First-principles data

crystal	space group	method	result	experimental value
Co3Ge2	Cmcm	r2SCAN	mean Bader atomic volume of cobalt 11.6 Å3; mean Bader atomic volume of germanium 13.8 Å3	-
CeIn2PuSe4	P2/m	r²SCAN+rVV10 shifted to the HSE06 gap	computed absorption onset energy minus bandgap 0.02 eV; direct optical absorption onset E_onset at 10 μm⁻¹ 2.84 eV; direct contribution to the absorption coefficient at 589 nm 1.4 per μm; ideal solar conversion efficiency of a 0.5 micron thick PV cell without phonon-assisted absorption 19.0 %	-
VCo3Pt12	P4/mmm	r2SCAN	minimum Co–Pt interatomic distance 2.72 Å; shortest Pt–Pt bond length 2.73 Å; minimum V–Pt interatomic distance 2.73 Å	-
Ti6NiCu	I4/mmm	r2SCAN	Cu quadrupolar coupling constant CQ (absolute value) 14.6 MHz; highest-frequency Cu NQR line 7.28 MHz	-
Ba2Ag6Zn3	P-62m	r2SCAN	reflectivity for light of wavelength 450 nm 67 %; reflectivity for light of wavelength 550 nm 67 %; reflectivity for light of wavelength 633 nm 70 %; reflectivity for light of wavelength 650 nm 69 %	-
Rb3VCl7	P4/mbm	r²SCAN+U+rVV10	magnetisation μ0M 0.037 T	-
Li4CeSm3S8	R-3m	r2SCAN	Ce site magnetic moment without the 4f moments on Sm 0.98 μ_B	-
Ta6RhPt5	Immm	r2SCAN	ΔEf -0.67 eV/atom	-
yttrium borohydride	Fm-3c	HSE06	computed E_gap 5.89 eV	-
Na5AgGe2S7	C2/c	r2SCAN	C44 15.3 GPa; C55 16.8 GPa; C66 15.5 GPa; C15 -6.3 GPa; C25 -2.1 GPa; C35 3.8 GPa	-
RbNaBiF6	P-31c	r2SCAN	2p orbital population per F atom (occupied states) 5.6; barycentre of the filled part of the F 2p band referenced to the valence band edge Ev -3.26 eV	-
La3Ga2Si4	C2/m	r2SCAN	shortest Si–Si bond length 2.36 Å; minimum Ga–Si interatomic distance 2.43 Å; minimum La–Si interatomic distance 3.14 Å	-
Cr2RhWO8	Cmmm	r²SCAN+U	mean Bader atomic volume of chromium 7.5 Å3; mean Bader atomic volume of rhodium 11.2 Å3; mean Bader atomic volume of tungsten 8.4 Å3; mean Bader atomic volume of oxygen 11.3 Å3	-
silver copper sulfide	Cmcm	r2SCAN	principal EFG component Vzz at the Ag site -15.3 ×10²¹ V/m²; asymmetry parameter of the electric field gradient at Ag 0.19; principal EFG component Vzz at the Cu site 11.6 ×10²¹ V/m²; asymmetry parameter of the electric field gradient at Cu 0.09; Cu quadrupolar coupling constant CQ (absolute value) 61.5 MHz; highest-frequency Cu NQR line 30.8 MHz	-
tellurium tetrafluoride	C2/c	r²SCAN+rVV10	n-type DOS effective mass 1.3 m_e; NC (300 K) 3.7e+19 per cm³; gap to the next-higher conduction band 0.91 eV; hole effective mass 2.9 m_e; valence band DOS mass 9.0 m_e; effective DOS Nv (T = 300 K) 6.8e+20 per cm³	-
Dy4Ni2InGe4	C2/m	r2SCAN	volume per atom 19.6 Å³/atom	volume = 19.69 Å³/atom (293 K, diffraction)
Y4Al3Sn	Pmm2	r2SCAN	magnetisation μ0M 0.066 T; spin polarization at EF 3 %	-
La2Pd4InP3	P-4m2	r2SCAN	ε2^inter(3 eV) 11; ε2^inter(5 eV) 8.4	-
ordered Ba0.5Sr0.5SeO4	R-3	r2SCAN	rigidity modulus 19.5 GPa; elastic modulus (E) 51.2 GPa; Poisson's coefficient ν 0.31; crystal density 4.48 g/cm^3; bulk modulus of elasticity 44.1 GPa; universal anisotropy index A^U 2.1	-
La2RuZn	Amm2	r2SCAN	volume per atom 25.8 Å³/atom	-
Sc3I7Br	P3m1	r²SCAN+rVV10	volume per atom 35.3 Å³/atom	-
LaMg3In4	P4/mmm	r2SCAN	ΔEf -0.31 eV/atom	-
Y3NpS4	R-3m	r2SCAN	minimum Y–S interatomic distance 2.74 Å; minimum Np–S interatomic distance 2.82 Å	-
Ba5AlIr2O11	Pnma	r2SCAN	electron effective mass along the b axis 30 m_e	-